As measured, LaH2 (Fm-3m) has a = 5.669 Å (X-ray powder camera) and a density of 5.14 g/cm³ (fcc). DFT-PBEsol gives fluorite-type LaH2 a lattice constant a of 5.595 Å, a density of 5.344 g/cc, a mean nearest-neighbor separation of 2.423 Å, a d_min(La–first shell) of 2.423 Å and a largest La–ligand distance in the first coordination shell of 2.423 Å.